{"compound": "Hf1 W1", "space_group": "Pm3̄m, #221", "method": "GGA-PBE", "calculated energy band gap [eV]": 0.0}
{"compound": "delafossite ScAgO₂", "space_group": "R3̄m, #166", "method": "GGA-PBEsol", "calculated energy band gap [eV]": 2.2, "lab value": "optical gap = 3.8 eV (powder, diffuse reflectance)"}